{"formula": "IrGa3", "sg": "P42/mnm", "xc": "DFT-r2SCAN", "E_f [eV/atom]": -0.38, "lab value": "formation enthalpy -165 kJ/mol (298 K, direct synthesis calorimetry)"}